First-principles data

Compound & Symmetry & System & Method & Remark & Result & observed \\
\hline
Sr-Zr-Ag compound SrZrAg$_{2}$ & P4/mmm & - & PBEsol & - & lowest Γ-point phonon frequency excluding acoustic modes (imaginary reported as negative) 77.52 cm-1 & - \\
Hf2S4Br3Cl & P1 & - & LDA & - & calculated direct gap E$_{g}$,dir 1.521 eV & - \\
NaLi3Sr2Se4 & Cm & - & r2SCAN & - & Li–neighbour distance averaged over the 4 closest atoms 2.685 Å; Na–neighbour distance averaged over the 4 closest atoms 2.763 Å & - \\
TiNb2Fe2Pd & I4mm & - & HSEsol & - & volume 13.9 Å³/atom & - \\
Hf-Au-Ni-Zn compound HfAuNiZn & F$\bar{4}$3m & - & PBEsol & - & lowest Γ-point phonon frequency excluding acoustic modes (imaginary reported as negative) 87.63 cm-1 & - \\
M'-LuTaO$_{4}$ & - & - & r2SCAN & - & lattice parameter a 5.054 Å; unit-cell parameter b 5.426 Å; cell parameter along the c axis 5.232 Å; ρ$_{calc}$ 9.772 g/cm³; mean NN distance 1.965 Å; interaxial angle β in the conventional cell 96.05 deg & a = 5.237, b = 5.424, c = 5.058 Å (M'-type fergusonite, P2/a, ceramic, P2/a setting, powder XRD, on the paper's own axes); LuTaO4 (phase not stated): density = 9.75 g/cm³ \\
TiIrCu & Cmcm & on the lattice of ZrIrCu & r2SCAN & - & average DOS within approximately ±0.2 eV of the Fermi level 0.739 states/eV per atom & - \\
Sr4SiGeO8 & F222 & - & r2SCAN & doubtful & direction-averaged hole mass m$_{h}$ (harmonic mean) 2.357 m_0 & - \\
BiSnSbTe$_{4}$ & R3m & - & HSE06 & - & calculated direct gap E$_{g}$,dir 0.654 eV; direction-averaged hole mass m$_{h}$ (harmonic mean) 0.127 m_0 & - \\
SiCN2 & Pmn21 & +2% biaxial strain in the (001) plane & r2SCAN & - & volume 9.1 Å³/atom & - \\
rutile NbO$_{2}$ & P4$_{2}$/mnm & - & TASK & - & average DOS within approximately ±0.2 eV of the Fermi level 0.437 states/eV per atom & - \\
Al$_{4}$Te$_{4}$BrClI$_{2}$ & P1 & - & r2SCAN+D3(BJ)-ATM & - & volume 35.7 Å³/atom & - \\
Na$_{2}$MgZnAs$_{2}$ (sodium magnesium zinc arsenide) & P$\bar{4}$m2 & - & PET-OMAD-S (machine-learned potential) & - & Voigt–Reuss–Hill shear modulus 21.61 GPa; Young's modulus E in the Hill approximation 54.12 GPa; C$_{11}$ 79.68 GPa; C$_{12}$ 16.42 GPa; C$_{13}$ 18.59 GPa; C$_{33}$ 62.30 GPa & - \\
AlVO$_{4}$ (aluminum vanadium oxide) & Cmcm & - & PBEsol & - & bulk modulus 114 GPa & - \\
Pd-Pt-Sn compound Pd$_{2}$PtSn & P4/mmm & biaxially strained by -3% in the (001) plane & LAK & doubtful: the average over energy may be far from the value at the Fermi level itself, and can even change the other way & average DOS within approximately ±0.2 eV of the Fermi level 0.224 states/eV per atom & - \\
Ta-Pt-Cu compound TaPtCu & P$\bar{6}$m2 & - & MACE-MPA-0 (machine-learned potential) & - & lowest Γ-point phonon frequency excluding acoustic modes (imaginary reported as negative) 61.83 cm-1 & - \\